Compound, Space group, System, Method, Remark, Result, measured
corundum-type Ga₂O₃, -, "point defect Au_Ga, 25% Au", r2SCAN+D3(BJ)-ATM, -, net spin magnetization integrated over the cell 2 Bohr magnetons; largest local magnetic moment (spin contribution) 0.892 Bohr magnetons, -
Hf4AuC2P, P-6m2, -, DFT-r2SCAN, -, mean density of states in a window of roughly ±0.2 eV centred on EF 0.392 states/eV per atom, -
Y₆Sb₂As₃Te, P1̄, -, BEEF-vdW, -, mean density of states in a window of roughly ±0.4 eV centred on EF 0.232 states/eV per atom, -
IrAg₂CaF₈, P2/m, -, DFT-HSE06, -, mean density of states in a window of roughly ±0.4 eV centred on EF 0.063 states/eV per atom; spin polarisation near the Fermi level -29.71 %; largest local magnetic moment (spin contribution) 0.623 Bohr magnetons, -
Ga2Al3N5, R3m, -, DFT-r2SCAN, -, a 3.126 Å; c-axis length 38.29 Å, -
Sn3O4, P21/c, "sheet, 1 layer", r2SCAN+D3(BJ), -, reciprocal of the direction-averaged inverse hole effective mass 1.689 m_e, -
Ga₂AgPtSr, P4/nmm, "(100) slab, 6.6 Å film", r2SCAN-L, doubtful, mean density of states in a window of roughly ±0.2 eV centred on EF 0.481 states/eV per atom, -
Pd₃CoFe₂, P4/mmm, "(110) slab, 5.6 Å film", DFT-PBEsol, -, surface energy 2.20 J/m2, -
CoTeI, P21/m, "sheet, 1 layer", DFT (LDA), -, conduction band minimum below the vacuum level 4.46 eV, -
MnCuGa, P-62m, "(10-10) surface, 20.1 Å film", mBEEF, -, mean density of states in a window of roughly ±0.2 eV centred on EF 0.490 states/eV per atom; spin polarisation near the Fermi level -35.69 %; largest local magnetic moment (spin contribution) 4.033 Bohr magnetons, -
W3MoS4Te4, Cm, -, r2SCAN+rVV10, -, reciprocal of the direction-averaged inverse hole effective mass 1.034 m_e, -
Sn4GeTe5, I4, -, DFT-r2SCAN, -, ΔEf -0.21 eV per atom, -
TiNiAl2, P3m1, "(11-20) surface, 8.4 Å film", DFT-HSE06, doubtful: it includes the strain energy of another functional's geometry, surface energy 1.54 J/m2, -
Al₆Ga₂Sr, P4/mmm, "point defect Ge_Al (site 2 of 3), 1 in 24", DFT-PBEsol, doubtful, ΔE_sub 0.31 eV, -
2H-GaP, -, -, DFT-HSE06, -, theoretical width of the largest electronic gap close to EF 2.252 eV; theoretical HOMO-LUMO gap 2.252 eV, "GaP (P63mc): band gap = 2.19 eV (nanostructure, film, 10 K, photoluminescence excitation)"
Rh₂BaSb, R3̄m, "point defect Si_Sb, 1 in 8", r2SCAN+rVV10, -, mean density of states in a window of roughly ±0.4 eV centred on EF 0.453 states/eV per atom, -
WO2, P21/c, -, DFT-r2SCAN, -, volume 10.0 Å³/atom, volume = 11.09 Å³/atom (diffraction)
Pd₂CaP₂, P2/m, "point defect V_Ca×, 30-atom cell, from the pure elements", MS1, doubtful: it includes the strain energy of another functional's geometry, defect formation enthalpy ΔHf 2.80 eV, -
Al₅GaPAs₅, Pmm2, "point defect Sb_P, 1 in 4", r2SCAN0, -, theoretical width of the largest electronic gap close to EF 2.825 eV; theoretical HOMO-LUMO gap 2.825 eV, -
In₄BaGe₂, P4₂/mnm, -, DFT-PBEsol, doubtful: the cell is unstable against strain in DFT, elastic stiffness coefficient c11 35.75 GPa; elastic stiffness coefficient c12 46.18 GPa; elastic stiffness coefficient c13 56.13 GPa; elastic stiffness coefficient c33 20.72 GPa; elastic stiffness coefficient c44 19.18 GPa, -
AgP₂VS₆, -, "point defect Mg_P in a sheet, 1 in 4", DFT-PBEsol, not the ground state; doubtful, conduction band minimum below the vacuum level 5.58 eV, -
SnIr₄Sr₂Sb₃, C222, -, HISS, -, mean density of states in a window of roughly ±0.4 eV centred on EF 0.327 states/eV per atom, -
Al₂ZnBa₂, Immm, "(010) slab, 6.8 Å film", DFT-PBEsol, -, surface energy 0.68 J/m2, -
Fe₂LaPN, Cmcm, "(100) slab, 3.7 Å film", DFT-PBEsol, -, surface energy 1.79 J/m2, -